Cd2Al2SiGeN6 (P1) was studied in HSE06, where its ρ equals 5.494 g/cm³, its mean nearest-neighbor separation equals 1.872 Å, its length of lattice vector a equals 5.122 Å, its unit-cell edge length b equals 5.614 Å, its length of lattice vector c equals 5.616 Å and its average distance from Si to its 4 nearest neighbors equals 1.757 Å.

Mo2RhCo (No. 47) (under uniaxial strain of +1.2% in the [001] direction) was studied in r2SCAN, where its lowest optical-branch frequency at the BZ center (negative for an imaginary mode) equals 132.1 cm⁻¹.

Sr2MoWO8 (No. 82) was studied in PBEsol, where its heat of formation equals -2.68 eV per atom.

Within LDA, Al5P3AsSb (R3m) is found to have an atomic volume of 22.0 Å3/atom.

TiCo3B (No. 221) was studied in r2SCAN+SOC (remark: doubtful: the average over energy may be far from the value at the Fermi level itself, and can even change the other way), where its density of states N(E) averaged over approximately EF ± 0.2 eV equals 0.309 states/eV per atom.

Mo6GeSi2 (No. 189) was studied in PET-OMat-S (machine-learned potential), where its second-order elastic constant C44 equals 101.2 GPa, its ν (Hill average) equals 0.370, its speed of sound (longitudinal, polycrystalline) equals 6.005 km/s, its speed of sound (shear waves, polycrystal) equals 2.730 km/s and its ΘD (elastic) equals 371.6 K.

Cd2HgCu2S5 (R3m) was studied in r2SCAN (remark: without LO-TO splitting), where its ω_max(Γ) equals 310 cm⁻¹.

Ag2GeS2Te (No. 36) (strained +1.5% in shear between [010] and [001]) was studied in PET-MAD-S 1.6 (machine-learned potential), where its strain energy equals 0.267 meV per atom and its shear component of the stress tensor equals 0.193 GPa.

Within MS2, NbRh (Pm-3m) is found to have an atomic volume of 15.9 Å3/atom. Experimentally, NbRh (P4/mmm) has a volume of 15.38 Å³/atom (diffraction).

Within r2SCAN, CaZrPbO5 (P-1) (+2.4% uniaxial strain along [100]) is found to have a strain energy of 3.524 meV per atom and a tension-positive uniaxial stress of 3.305 GPa.

K4H2SeSI2 (Pm) was studied in r2SCAN, where its static dielectric constant κ equals 5.7.

cubic BaMoO3 ((001) biaxial strain, ε∥ = +3.6%, ε⊥ = 0) was studied in PBEsol (remark: without LO-TO splitting), where its ω_max(Γ) equals 521 cm⁻¹.